First-principles data

At the PET-OMat-S (machine-learned potential) level, cubic PuRu in Pm-3m ([110] axis strained uniaxially by +1.6%) shows a strain energy Es of 0.814 meV atom⁻¹ and a uniaxial stress (+ tensile, − compressive) of 0.879 GPa.
According to WC, YFeGa in P4/nmm has an electronic DOS in a window of about ±0.2 eV centered on the Fermi energy of 0.734 states/eV per atom.
At the HSE level, orthorhombic CsErCdTe3 in Cmcm shows a largest on-site spin moment of 3.005 μ_B.
According to r2SCAN-L, molybdenum has a V/N of 15.8 A^3/atom. Experimentally, Mo (Im-3m) has a volume of 15.59 Å³/atom (diffraction).
At the GGA-PBEsol level, tetragonal V5MoC4 in P4/m shows an enthalpy of formation of -0.35 eV/atom.
At the WC level, L12 TiPt3 ([110] axis strained uniaxially by -1%) shows a reflectance at 589 nm of 60.84 %, a refractive index at 589 nm of 5.436, an imaginary part of the refractive index at 589 nm of 3.756, a refractive index at 193 nm of 1.402 and an imaginary part of the refractive index at 193 nm of 1.849.
At the r²SCAN level, NiAg2Mn2O6 in R3 (at 4 GPa) shows a V/N of 11.1 A^3/atom.
At the PET-OMat-S+D3(BJ) (machine-learned potential) level, monoclinic Na4Y2ScInS8 in C2/m ((100)-plane biaxial strain: +2%) shows a V/N of 21.6 A^3/atom.
At the HSE level, orthorhombic Ti6Co4Si3Ge3 in Amm2 (remark: doubtful: it includes the strain energy of another functional's geometry) shows an enthalpy of formation of -0.55 eV/atom.
According to vdW-DF3-opt1, SrPtO3 in P63/mmc has a V/N of 13.8 A^3/atom.
At the DFT-LDA level, Ba3HfZr2As6 in C2/m (on the lattice of Ba3HfZr2P6) shows a calculated VBM–CBM gap of 0.00 eV.
According to r²SCAN, rhombohedral CaLa2ZrO6 in R3 (remark: doubtful) has a hole eff. mass (directional harmonic avg.) of 2.405 m0.
At the MS2 level, tetragonal Pt3AgIn2 in P4/mmm shows an electronic DOS in a window of about ±0.2 eV centered on the Fermi energy of 0.404 states/eV per atom.
At the GGA-PBEsol level, trigonal NbGeC2 in P3m1 ((0001)-plane biaxial strain: +2%) shows a V/N of 13.3 A^3/atom.
According to HSE06+BSE, triclinic C4H8N10O8 in P-1 ((010)-plane biaxial strain: +0.8%) has a lowest direct exciton binding energy of 2.191 eV and an E_opt (first bright exciton) of 2.179 eV.
At the SG4 level, monoclinic Cd5Mg3S7Te in Cm shows a conduction-band effective mass of 0.18 m0.
According to MACE-MPA-0 (machine-learned potential), trigonal RuCoPbO6 in P-31c has a Hill shear modulus of 39.12 GPa, a modulus of elasticity (Hill average) of 101.4 GPa, a max. Γ phonon freq. (computed cell) of 562.7 cm-1, a ΔE relative to the P312 configuration of -9.564 meV atom⁻¹, a νH of 0.296 and a longitudinal sound speed in the polycrystalline material of 4.503 km s⁻¹.
According to GGA-PBEsol, monoclinic Na2LiBi3ZrS8 in C2/m has a V/N of 23.5 A^3/atom.
According to DFT-LDA, Ni2AgIn4 in R-3m has an electronic DOS in a window of about ±0.2 eV centered on the Fermi energy of 0.458 states/eV per atom.
According to GGA-PBEsol, Ga2Al8P4Sb5As in C2 (+2% biaxial strain in the (001) plane, other dimensions held) has a conduction-band effective mass of 0.12 m0.
At the HSE level, MgPb2SnTe4 in P2/m shows a calculated minimum direct energy gap of 0.718 eV and a hole eff. mass (directional harmonic avg.) of 0.072 m0.
According to r²SCAN, tetragonal WOS in P4/nmm has a bulk modulus K of 66 GPa.
According to TM, tetragonal Fe3Co4Sn in P4/mmm (fixed Fe3Co4Ge cell) has an electronic DOS in a window of about ±0.2 eV centered on the Fermi energy of 0.693 states/eV per atom, a DOS spin polarization near EF of -52.05 % and a largest on-site spin moment of 2.767 μ_B.
At the r²SCAN level, rhombohedral Mg2Hg2ZnTe5 in R3m shows an enthalpy of formation of -0.59 eV/atom.
At the MACE-MPA-0 (machine-learned potential) level, Ti4MnPd3 in P4/mmm shows a Hill shear modulus of 45.65 GPa, a modulus of elasticity (Hill average) of 124.5 GPa, an elastic stiffness constant C11 of 203.2 GPa, an elastic stiffness constant C12 of 105.8 GPa, an elastic stiffness constant C13 of 135.5 GPa and an elastic stiffness constant C33 of 215.5 GPa.
According to HISS, trigonal Ir4NiCu5 in P3m1 has a calculated VBM–CBM gap of 0.00 eV.
According to r2SCAN+D3(BJ), 3R-tantalum(IV) sulfide has a V/N of 19.4 A^3/atom. Measurements on TaS2 (Fmm2) find a volume of 35.06 Å³/atom (diffraction).
At the GGA-PBEsol level, rhombohedral In2Li2SrP2 in R-3m shows an enthalpy of formation of -0.51 eV/atom.
According to TASK, InYSe2 in Cccm has an electronic DOS in a window of about ±0.2 eV centered on the Fermi energy of 0.189 states/eV per atom.
At the PET-MAD-S 1.6 (machine-learned potential) level, LaYSbBi in R3m (+2% uniaxial strain along [11-20], other dimensions held) shows a strain energy Es of 3.220 meV atom⁻¹ and a uniaxial stress (+ tensile, − compressive) of 1.562 GPa.
At the GGA-PBEsol level, monoclinic In3Al2P2N2As in Pm ([001] axis strained uniaxially by +3%) shows a strain energy Es of 6.776 meV atom⁻¹ and a uniaxial stress (+ tensile, − compressive) of 3.833 GPa.
At the mBJ level, orthorhombic Ga2TeSe in Ima2 ((001)-plane biaxial strain: +1.5%) shows a calculated VBM–CBM gap of 0.41 eV. Measurements on GaTe0.5Se0.5 (alloy, monoclinic, C2/m) find a band gap of 1.8 eV (nanostructure, photoluminescence).